compound & symmetry & observed & method & bulk modulus [GPa] \\
\hline
orthoferrite EuFeO3 & - & - & r²SCAN+U & 183 \\
Sr2Ti2SbAsOF2 & I4mm, No. 107 & - & r2SCAN & 76 \\
GdMoC2 & Pnma, No. 62 & - & r2SCAN & 198 \\
CrPd9Sb2 & P4/mmm, No. 123 & - & r2SCAN & 162 \\
L12 MnPt3 & Pm-3m & - & r2SCAN & 229 \\
CsTlBr4 & P2_12_12_1, No. 19 & - & r²SCAN+rVV10 & 12 \\
Ti2NiPdSn2 & Pm, No. 6 & - & r2SCAN & 134 \\
perovskite MnTiO3 & - & bulk modulus = 227 GPa (perovskite, GdFeO3 type (MnTiO3 III), isothermal, compressibility) & r²SCAN+U & 205 \\
Sr2Au6Si3 & P-62m, No. 189 & - & r2SCAN & 83 \\
CuCrSnTe4 & Imma & - & r²SCAN+rVV10 & 58 \\
Zr3GaC2 & P6_3/mmc, No. 194 & - & r2SCAN & 155 \\
gamma-LiFeO2 & I41/amd & LiFeO2 (disordered rock salt, Fm-3m): bulk modulus = 152.8 GPa (300 K, synchrotron powder XRD) & r²SCAN+U & 140 \\